InBN2 [P-4m2] | PET-OMAD-S (machine-learned potential) (remark: without LO-TO splitting) | maximum zone-center phonon frequency (no LO-TO splitting): 888 1/cm
Li2CaSiO4 [I-42m] | MACE-MPA-0 (machine-learned potential) | volume per atom: 10.7 Å³ per atom; vs expt.: volume 10.33 Å³/atom (diffraction)
WIn [Pm-3m] | PBE (remark: doubtful: it includes the strain energy of another functional's geometry) | mixing energy relative to W and In in the Im-3m structure: 1032 meV atom⁻¹
Cd3V [I4/mmm] | PW91 | volume per atom: 20.3 Å³ per atom